DFT-PBEsol predicts that FeNaO₆I in No. 149 has a net magnetic moment of 0.2 μB/atom.

BEEF-vdW predicts that Fe2CoGe in F-43m has a net magnetic moment of 1.3 μB/atom. In the lab, it shows a saturation moment per atom of 1.35 μB (polycrystal, 5 K, SQUID magnetometry at 5 T).

rMS-RPBEl predicts that GeCu₂O₄ in No. 70 has a net magnetic moment of 0.0 μB/atom.

TASK predicts that Pd₄Cr in No. 87 (remark: not the ground state) has a net magnetic moment of 0.7 μB/atom.

AM05 predicts that rhombohedral nickel(III) fluoride in No. 167 has a net magnetic moment of 0.2 μB/atom.

DFT-r2SCAN predicts that Pt₄RuTa in No. 216 has a net magnetic moment of 0.2 μB/atom.

HISS predicts that MoLiRb₂F₆ in No. 225 (on the lattice of K2LiMoF6) has a net magnetic moment of 0.3 μB/atom.

TM predicts that In₄Co in No. 68 (on the lattice of CoSn4) (remark: doubtful) has a net magnetic moment of 0.1 μB/atom.

TASK gives Ba₂FeTaO₆ (barium iron tantalate) in No. 225 (on the lattice of Ba2AlTaO6) a net magnetic moment of 0.5 μB/atom.

DFT-r2SCAN predicts that Cu2AgNi3O6 in C2/m (remark: doubtful) has a net magnetic moment of 0.2 μB/atom.

N12 gives GaCoFeV in No. 216 (+1.6% biaxial strain in the (001) plane) a net magnetic moment of 0.2 μB/atom.

LDA+SOC gives GaRh₂Mn in No. 225 a net magnetic moment of 1.0 μB/atom.

PBEsol+SOC predicts that Ti2Ru in P-3m1 has a net magnetic moment of 0.3 μB/atom.

DFT-r2SCAN gives CuAcSeO₆ in No. 149 (remark: doubtful: two programs disagree under PBEsol) a net magnetic moment of 0.2 μB/atom.

DFT-r2SCAN gives GdTeSe₂O in No. 129 (+3.6% shear strain between [100] and [001]) a net magnetic moment of 1.4 μB/atom.

rVV10 predicts that Fe2BiNbO6 in R3 has a net magnetic moment of 0.8 μB/atom.

SCAN gives Mo₄GeSn₃ in No. 215 a net magnetic moment of 1.0 μB/atom.

DFT (LDA) predicts that AlIr₂Mn in No. 225 (on the lattice of MnCo2Al) has a net magnetic moment of 1.0 μB/atom.

optPBE-vdW gives V₃S₂Se₃Te in No. 8 a net magnetic moment of 0.3 μB/atom.

mTASK predicts that SnMoVTiS₈ in No. 10 has a net magnetic moment of 0.2 μB/atom.

vdW-DF-cx predicts that NiCoFe₃ in No. 63 has a net magnetic moment of 1.9 μB/atom.

WC gives rhombohedral double perovskite NiMnLa₂O₆ a net magnetic moment of 0.5 μB/atom. In experiments on NiMnLa2O6 (P21/c), the net moment is 0.495 μB/atom (roughly, at 5 K, from the saturation magnetisation, on a polycrystal).

LDA (VWN) predicts that Al₃Mn₅ in No. 229 has a net magnetic moment of 1.3 μB/atom.

LDA+U predicts that Co₄MnSc in No. 216 has a net magnetic moment of 1.2 μB/atom.

rVV10 gives ZrMo₃Se₈ in No. 164 (on the lattice of Hf3ZrSe8) a net magnetic moment of 0.0 μB/atom.

DFT-PBEsol gives Fe₂O₃ (diiron trioxide) in No. 167 a net magnetic moment of 0.4 μB/atom. Experimentally, it has a saturation moment per atom of 0.002 μB (α (hematite), in a saturating field, along perpendicular to [111], weak ferromagnetic moment of canted antiferromagnet).

LAK gives AgNi2Ga in P4/mmm (on the lattice of PdNi2Ga) a net magnetic moment of 0.0 μB/atom.

DFT (LDA) predicts that Al₃FeTiZr in No. 160 has a net magnetic moment of 0.2 μB/atom.

HSE12s gives AgCd₂Fe in No. 123 (+2% biaxial strain in the (001) plane) a net magnetic moment of 0.8 μB/atom.

DFT-r2SCAN gives Ni₃Ir₃CrV in No. 187 (remark: doubtful: two programs disagree under PBEsol) a net magnetic moment of 0.4 μB/atom.

DFT-HSE06 predicts that AgMn2GaTe4 in I-42m (on the lattice of AgZn2GaTe4) has a net magnetic moment of 1.2 μB/atom.

DFT-PBEsol predicts that PdCo₃N in No. 221 has a net magnetic moment of 1.0 μB/atom.